Calculated properties

* K₅PuF₉ (space group Cmc2₁, orthorhombic): r²SCAN+U mean atomic volume 17 Å³/atom
* TiTaRhPt (space group I-4m2, tetragonal): DFT-r2SCAN mean atomic volume 16 Å³/atom
* CrMn₄Al₃ (space group P4/mmm, tetragonal): DFT-r2SCAN mean atomic volume 14 Å³/atom
* La₃AlC (space group Pm-3m, cubic): DFT-r2SCAN mean atomic volume 28 Å³/atom
* Li₂Sc₂NiPdPb₂ (space group P-4m2, tetragonal): DFT-r2SCAN mean atomic volume 17 Å³/atom
* LaPS4 (space group P21/c): r²SCAN+rVV10 mean atomic volume 26 Å³/atom
* Sc₁₁Cu₄Zn₉ (space group Cmmm, orthorhombic): DFT-r2SCAN mean atomic volume 18 Å³/atom
* Ba3Te (space group R-3m): r²SCAN+rVV10 mean atomic volume 58 Å³/atom
* TlMnTiTe3 (space group P21/m): r²SCAN+rVV10 mean atomic volume 28 Å³/atom
* Mg₂HfRh₃ (space group P-3m1, trigonal): DFT-r2SCAN mean atomic volume 16 Å³/atom
* V₅Fe₆Ga (space group Immm, orthorhombic): DFT-r2SCAN mean atomic volume 13 Å³/atom
* Ba₃PdP (space group P2₁/c, monoclinic): r²SCAN+rVV10 mean atomic volume 35 Å³/atom
* C₅H₄N₂O₂ (space group Pnma, orthorhombic): r²SCAN+rVV10 mean atomic volume 10 Å³/atom; vs experimental value: volume = 10.10 Å³/atom (150 K, diffraction)
* Ti2VSbN (space group Cmcm): DFT-r2SCAN mean atomic volume 15 Å³/atom
* C₁₃H₁₃ClN₂O₃ (space group P2₁, monoclinic): r²SCAN+rVV10 mean atomic volume 10 Å³/atom
* KIn₅I₆ (space group C2/m, monoclinic): r²SCAN+rVV10 mean atomic volume 41 Å³/atom